MoSeTe (space group P63mc), sheet, 3 layers
functional: PBE+D3(BJ)
remark: doubtful
ionization energy: 5.4 eV

3R-WS2, 2D sheet, 1-layer slab
functional: rev-vdW-DF2
ionization energy: 5.9 eV
observed: WS2 (R3m): ionisation energy = 5.74 eV (film, 1 layer)

ordered Ga0.5Al0.5As0.5Sb0.5(010) surface (space group Cm), 4.2 Å thick film
functional: DFT (r2SCAN)
ionization energy: 5.6 eV

SiO2, (110) surface slab, thickness ≈ 11 Å, S substituted for the outermost O
functional: hybrid DFT (HSE06)
ionization energy: 7.9 eV

AlGaNP(11-20) surface (space group P3m1), 7.0 Å thick film
functional: DFT-PBE
ionization energy: 5.3 eV

In2Cu3ScO6(010) surface (space group C2/m), 9.8 Å thick film
functional: r²SCAN+rVV10
ionization energy: 4.4 eV

Ca2SrF6(110) surface (space group Immm), 9.8 Å thick film
functional: DFT-PBE
ionization energy: 7.9 eV

Li4Cl3Br (space group R-3m), (11-20) surface, 3.7 Å film
functional: DFT-PBEsol
ionization energy: 6.6 eV

ordered In0.5Ga0.5As0.5Sb0.5(11-20) surface (space group R3m), 8.8 Å thick film
functional: LAK
ionization energy: 5.0 eV

zinc-blende GaP(110) surface (space group F-43m), 13.6 Å thick film
functional: HSE06@PBE
ionization energy: 5.7 eV
observed: ionisation energy = 6.01 eV ((110) face)

rock-salt ZnO(110) surface (space group Fm-3m), 6.0 Å thick film
functional: DFT-PBEsol
ionization energy: 5.3 eV
observed: ZnO (P63mc): ionisation energy = 8 eV (approximate)

ordered ZnS0.5Te0.5(11-20) surface (space group P3m1), 8.1 Å thick film
functional: DFT (LDA)
ionization energy: 5.6 eV